AgTa2Te4 in #12, spin-unpolarized by r2SCAN+rVV10 -> volume per atom 26.0 A^3/atom
YbYI5 in #12 by r2SCAN+rVV10 -> volume per atom 38.4 A^3/atom
SrO in #205 by r2SCAN -> volume per atom 19.7 A^3/atom [measured: SrO (Fm-3m): volume 17.19 Å³/atom (298 K, diffraction)]
GeV2S4 in #6 by r2SCAN+rVV10 -> volume per atom 18.4 A^3/atom
Ni2AlZr2N5 in #6 by r2SCAN -> volume per atom 13.5 A^3/atom
Sc2RhSb in #63 by r2SCAN -> volume per atom 21.3 A^3/atom
MgVO2 in #59 by r2SCAN+U -> volume per atom 9.7 A^3/atom
Nb6BeSn in Pm-3 by r2SCAN -> volume per atom 17.4 A^3/atom
ScAlO3 in #185 by r2SCAN+U -> volume per atom 10.2 A^3/atom [measured: ScAlO3 (Pnma): volume 9.30 Å³/atom (283 K, diffraction)]
ordered VW0.5Mo0.5 in #216 by r2SCAN -> volume per atom 14.5 A^3/atom
YBC in #63 by r2SCAN -> volume per atom 13.0 A^3/atom
Cs2C2 in #189 by r2SCAN -> volume per atom 31.9 A^3/atom
MnSi2P4 in #8 by PBEsol -> volume per atom 15.3 A^3/atom
Zr4TaB2 in #194 by r2SCAN -> volume per atom 18.2 A^3/atom
ordered PdSe0.5S0.5 in #15 by r2SCAN+rVV10 -> volume per atom 18.5 A^3/atom
MoSbO4 in I41md by HSE06 -> volume per atom 11.8 A^3/atom
Sr2Mg3S5 in R-3m by r2SCAN -> volume per atom 21.3 A^3/atom
Ba3LaWAs5 in #2 by r2SCAN -> volume per atom 32.6 A^3/atom
TaCo2As3 in Pnma by r2SCAN+rVV10 -> volume per atom 14.6 A^3/atom
ordered CdTe0.5Se0.5 in #33 by r2SCAN+rVV10 -> volume per atom 31.4 A^3/atom
Zn2V4O9 in #2 by r2SCAN+U -> volume per atom 10.1 A^3/atom
LaRuSiO5 in #4, spin-unpolarized by r2SCAN -> volume per atom 12.0 A^3/atom
TiPt3Sb5 in #4 by r2SCAN+rVV10 -> volume per atom 22.6 A^3/atom
Sr2As in #14 by r2SCAN+rVV10 -> volume per atom 36.2 A^3/atom